Computed values

According to PBEsol, Bi2SeO6 in Cmce (on the lattice of Bi2TeO6) has a calculated band gap E_g of 0.48 eV.

According to MGGAC, ordered Mn2Ga0.5In0.5 in Cmmm has a calculated band gap E_g of 0.00 eV.

According to SCAN, NaBaP in F-43m has a calculated band gap E_g of 1.56 eV.

According to SOGGA, rock salt yttrium nitride in Fm-3m (under biaxial strain of -1.6% in the (110) plane) has a calculated band gap E_g of 0.00 eV. In the lab, unstrained YN (Fm-3m) shows a band gap of 1.5 eV.

At the r²SCAN level, MgSc2SiS6 in R-3 shows a calculated band gap E_g of 1.75 eV.

At the r2SCANh level, Mg2Sc2O5 in P63/mmc (-3% uniaxial strain parallel to [1-100]) shows a calculated band gap E_g of 4.22 eV.

According to HSEsol, YbRuIn2 in Cmcm has a calculated band gap E_g of 0.00 eV.

At the LAK level, HfTi4C4P in I4/mmm shows a calculated band gap E_g of 0.00 eV.

According to r²SCAN, uranium diarsenide (UAs2) in P4/nmm has a calculated band gap E_g of 0.00 eV. Experiment gives UAs2 (P4/nmm) a band gap of 0 eV (a metal, no gap).

According to HSE06, RaSnCl6 in R-3 has a calculated band gap E_g of 4.05 eV.

According to PBEsol, MnHg3Se4 in P-43m (non-spin-polarized) has a calculated band gap E_g of 0.00 eV.

According to HSE06, HfZrSnTe6 in P3m1 (+1.6% biaxial strain in the (11-20) plane, other dimensions held) has a calculated band gap E_g of 0.00 eV.